Simulation summary

HISS gives a (010) slab of ordered Mg0.2Cd0.8Se (≈9-Å-thick layer, film plane {110} in the underlying cubic frame, outermost Se exchanged for S) a theoretical smallest direct gap of 3.005 eV.

HSE06 hybrid DFT predicts that the (11-20) surface of wurtsalt ZnZrN2 (space group P3m1) (d_slab = 4.9 Å) has a theoretical smallest direct gap of 2.874 eV.

r2SCAN meta-GGA gives an ultrathin sheet of Pt1 S1 Se1 (space group P-3m1) (2L) a theoretical smallest direct gap of 1.266 eV.

rVV10 gives an ultrathin sheet of Cl1 H1 O1 Th1 (space group R-3m) (1 monolayer) a theoretical smallest direct gap of 4.012 eV.

TM gives Bi2 Sb4 Se3 Te6 (space group Cm) a theoretical smallest direct gap of 0.181 eV.

rev-vdW-DF2 predicts that an ultrathin sheet of Mo1 S3 Se1 W1 (space group P2/m) (2L) has a theoretical smallest direct gap of 1.543 eV.

HSEsol gives the (10-11) surface of Mg1 N2 Zn2 (space group P-3m1) (d_slab = 5.1 Å) a theoretical smallest direct gap of 1.217 eV.

vdW-DF-cx predicts that the (001) surface of Lu1 Nb1 O4 (space group C2/m) (d_slab = 6.7 Å) has a theoretical smallest direct gap of 3.859 eV.

HSE06 hybrid DFT predicts that the (110) surface of Ca1 S3 Sn2 (space group I4/mmm) (d_slab = 11.4 Å) has a theoretical smallest direct gap of 2.081 eV.

HSE06 hybrid DFT gives the (11-20) surface of Br6 Ge1 Sc1 Tl1 (space group P312) (d_slab = 3.5 Å) a theoretical smallest direct gap of 3.629 eV.

HISS predicts that the (11-20) surface of As2 Cd1 Na4 (space group R-3m) (d_slab = 5.1 Å) has a theoretical smallest direct gap of 1.590 eV.

HSE06 hybrid DFT gives the (010) surface of FeAsTe (space group P21/c) (9.1 Å film) a theoretical smallest direct gap of 1.355 eV.

HSE06 hybrid DFT predicts that the (11-20) surface of Br6 Cd1 Sb1 Tl1 (space group P312) (d_slab = 10.7 Å) has a theoretical smallest direct gap of 3.722 eV.

r²SCAN+D3(BJ) gives K1 La1 S2 (space group R-3m) a theoretical smallest direct gap of 3.219 eV.

DFT (PBEsol) predicts that Ba2 Sn1 Te3 (space group C2/c) has a theoretical smallest direct gap of 1.627 eV.

r2SCAN meta-GGA predicts that the (010) surface of Ga2 S1 Se2 (space group Cm) (d_slab = 7.5 Å) has a theoretical smallest direct gap of 2.577 eV.

DFT (PBEsol) gives the (010) surface of As1 Cd1 P1 Si1 (space group Cc) (d_slab = 8.1 Å) a theoretical smallest direct gap of 0.836 eV.

r²SCAN+rVV10 gives Se1 Sn1 (space group P21/m) a theoretical smallest direct gap of 0.898 eV. In the lab, Se1 Sn1 (Pnma) shows a smallest direct gap of 1.3 eV (bulk).

HSE03 gives the (010) surface of MgCuInTe3 (space group Cm) (4.4 Å film) a theoretical smallest direct gap of 2.112 eV.

rev-vdW-DF2 gives the (010) surface of Au2 Cs1 P1 (space group Cmcm) (d_slab = 21.6 Å) a theoretical smallest direct gap of 0.999 eV.

DFT (PBEsol) predicts that the (101) surface of trirutile-type Li2GeF6 (d_slab = 8.1 Å) has a theoretical smallest direct gap of 6.248 eV.

HISS gives ordered Ba0.5Sr0.5Te (space group R3m) a theoretical smallest direct gap of 3.259 eV.

DFT (PBEsol) predicts that CsCl-type CsH (space group Pm-3m) has a theoretical smallest direct gap of 2.503 eV. When CsH (Fm-3m) is measured, the band gap is 4.4 eV (at zero pressure).

evGW0@r²SCAN predicts that an ultrathin sheet of ordered InTe0.5Se0.5 (space group P63mc) (1 monolayer) has a theoretical smallest direct gap of 2.734 eV.

SG4 gives the (100) surface of Cd1 Hg2 Se5 Zn2 (space group Imm2) (d_slab = 6.2 Å) a theoretical smallest direct gap of 0.921 eV.

HSE06 hybrid DFT gives the (100) surface of Ga1 Nb1 O6 Sr2 (space group I4/m) (d_slab = 8.3 Å) a theoretical smallest direct gap of 4.376 eV. Experiment gives bulk Ga1 Nb1 O6 Sr2 (I4/m) a band gap of 3.8 eV (powder, diffuse reflectance).

HSE06+D3 gives ScBr2I (space group C2/m) a theoretical smallest direct gap of 3.867 eV.

N12 gives the (010) surface of As1 Cd1 Ge1 P1 (space group Cc) (d_slab = 8.2 Å) a theoretical smallest direct gap of 0.927 eV.

DFT (PBEsol) gives Cs1 Cu1 S1 (space group Cmcm) a theoretical smallest direct gap of 1.460 eV.

HISS gives Mo1 Te2 (space group P63mc) a theoretical smallest direct gap of 1.469 eV. Experimentally, Mo1 Te2 (P63/mmc) has a smallest direct gap of 1.03 eV (room-temperature photoluminescence).

r²SCAN+SOC predicts that Cd1 S2 Te2 Zn3 (space group P3m1) has a theoretical smallest direct gap of 0.538 eV.

HSE06 hybrid DFT predicts that Al1 As2 In4 Sb3 (space group Imm2) has a theoretical smallest direct gap of 0.456 eV.